Computed values

r2SCAN meta-GGA gives Fe₄MnW [F4̄3m, No. 216] a length of lattice vector a of 6.713 Å.
r2SCAN meta-GGA predicts that substitutional vanadium on the silver site in delafossite silver indium oxide (1 in 13) has a length of lattice vector a of 3.292 Å, a lattice parameter c of 18.95 Å, a mean dopant–neighbour distance over the 2 closest atoms of 1.853 Å and a relative change in volume per atom of 0.487 %.
r2SCAN meta-GGA gives substitutional gold on the copper site in Cu3Au-type Cu₃Pd (3.7% Au) a length of lattice vector a of 3.691 Å, a mean dopant–neighbour distance over the 12 closest atoms of 2.668 Å and a relative change in volume per atom of 1.527 %.
r2SCAN meta-GGA predicts that ZnRh₃Hf₄ [I4/mmm, No. 139] has a length of lattice vector a of 4.639 Å and a lattice parameter c of 13.07 Å.
DFT (PBEsol) predicts that substitutional selenium on the sulfur site in PuS (plutonium monosulfide) [Fm3̄m, No. 225] (1 in 16) has a length of lattice vector a of 5.525 Å, a mean dopant–neighbour distance over the 6 closest atoms of 2.824 Å and a relative change in volume per atom of 0.976 %.
r2SCAN meta-GGA predicts that substitutional fluorine on the oxygen site (2-fold site) in CdSO₄ (cadmium sulphate) [Cmcm, No. 63] (1 in 24) has a length of lattice vector a of 5.412 Å, a length of lattice vector b of 8.367 Å, a lattice parameter c of 7.219 Å, a ⟨dNN⟩ at the dopant site of 1.603 Å and a relative change in volume per atom of 3.596 %.
r2SCAN meta-GGA gives substitutional lead on the gallium site (site 3 of 3) in Al₃Ga₄MgBa₂ [C222, No. 21] (1 in 12) a length of lattice vector a of 6.491 Å, a length of lattice vector b of 6.523 Å, a lattice parameter c of 11.25 Å, a mean dopant–neighbour distance over the 5 closest atoms of 2.903 Å and a relative change in volume per atom of 1.877 %.
r2SCAN meta-GGA predicts that CuPt₄CoW₂ [P4/mmm, No. 123] has a length of lattice vector a of 3.841 Å and a lattice parameter c of 7.822 Å.
HSE06 hybrid DFT predicts that substitutional gold on the gallium site in Ga₂Se₂Te [I4₁md, No. 109] (1 in 16) has a length of lattice vector a of 7.376 Å, a lattice parameter c of 10.93 Å, a mean dopant–neighbour distance over the 4 closest atoms of 2.608 Å and a relative change in volume per atom of 0.719 %.
r2SCAN meta-GGA predicts that B1 strontium sulfide has a length of lattice vector a of 6.043 Å. When SrS (Fm-3m) is measured, a = 6.02 Å.
r2SCAN meta-GGA gives Cu₇InO₄ [C2/m, No. 12] a length of lattice vector a of 6.384 Å, a lattice parameter c of 9.055 Å and a conventional-cell β of 99.99 degrees.
r2SCAN meta-GGA predicts that RuPdF₆ [R3̄, No. 148] has a length of lattice vector a of 5.030 Å and a lattice parameter c of 14.19 Å.